Simulation summary

According to BEEF-vdW, a neutral In interstitial in InMnTiS3 [Cmcm] (36-atom cell) (remark: not the ground state; doubtful: the cells may be in different spin or electronic states, so their differences needn't come from the stated change) has a spin polarisation near the Fermi level of -22.14 % and a net spin moment of the cell of 10.28 μB. At the HISS level, the (11-20) facet of CsLaTe2 [R3m, no. 160] (9.3 Å thick) shows a calculated smallest direct gap of 2.724 eV. According to HISS, the (010) facet of IrSi [P21/c, no. 14] (15.9 Å thick) has a work function of 4.79 eV. In experiments on IrSi (Pnma), the work function is 5.08 eV (photoemission in UHV). According to r2SCAN meta-GGA, Hg substituting for Al (site 4 of 6) in ScAl3N4 [P3m1] (1 in 18) has a net spin moment of the cell of 1 μB and a largest spin moment on one atom of 0.208 μB.